First-principles data

r2SCAN+rVV10 predicts that triclinic C13H9Cl2N5OS2 [P-1] has a heat of formation of 0.00 eV per atom.

DFT-r2SCAN predicts that hexagonal Sr2PtAuP2 [P-6m2] has a heat of formation of -1.15 eV per atom.

Experimentally, NbFe2 (P63/mmc) has a formation enthalpy of -40.8 kJ/mol (C14 Laves (MgZn2 type), drop solution calorimetry). DFT-r2SCAN predicts that C14 Laves phase NbFe2 has a heat of formation of -0.02 eV per atom.

r2SCAN+rVV10 gives monoclinic PdV2Se2S4 [C2/m] a heat of formation of -0.72 eV per atom.

DFT-r2SCAN gives cubic struvite analogue CsMgAsO4·6H2O a heat of formation of -1.37 eV per atom.

DFT-r2SCAN predicts that Sr2Au4In3Sn [P-4m2] has a heat of formation of -0.60 eV per atom.

r2SCAN+rVV10 predicts that tetragonal Cs2OsBr5Cl [I4mm] has a heat of formation of -1.21 eV per atom.

DFT-r2SCAN predicts that Ti4InSn [C2/m] has a heat of formation of -0.28 eV per atom.